DFT results

NiAs-type MgTe (P63/mmc), +3% biaxial strain in the (0001) plane by DFT-LDA → volume 27 Å³/atom; vs experiment: unstrained MgTe (P63mc): volume 32.42 Å³/atom (diffraction)
HfZr6N7 (R-3m, rhombohedral), under an applied pressure of 9 GPa by PET-OMat-S (machine-learned potential) → volume 12 Å³/atom
Sc6In2N (Fm-3m), +3% biaxial strain in the (111) plane by r²SCAN → volume 21 Å³/atom
HfZrPdS6 (P1, triclinic), -2% isotropic strain within the (010) plane by HSE06+D3 → volume 21 Å³/atom
HfV2WO10 (P4), at 10 GPa by PET-OMAD-S+D3(BJ) (machine-learned potential) → volume 11 Å³/atom
LuZnPO (R-3m, rhombohedral), +1.2% strain applied along the [0001] axis by MACE-MPA-0 (machine-learned potential) → volume 16 Å³/atom
Zr2Nb3Cr (R-3m, rhombohedral) by PET-OMat-S (machine-learned potential) → volume 19 Å³/atom
C6H5NO3 (P21/m), at 1 GPa by r2SCAN+D3(BJ) → volume 9 Å³/atom; vs experiment: C6H5NO3 (P21/m) at ambient pressure: volume 9.91 Å³/atom (125 K, diffraction)